Pr2(C2O4)(HPO3)2·4H2O (P-1, no. 2) by HSE06 (remark: 4f levels left out) => calculated bandgap energy 5.61 eV
C6H12N2O7P2 (P-1, no. 2) by r2SCAN+rVV10 => calculated bandgap energy 4.75 eV
Cs4Ru2OCl10 (Pbca) by HSE06 => calculated bandgap energy 1.66 eV
Cd3CeP3 (P6_3/mmc, no. 194) by HSE06 => calculated bandgap energy 1.15 eV [experimental value: band gap 0.75 eV (hexagonal ScAl3C3-type, powder, diffuse reflectance)]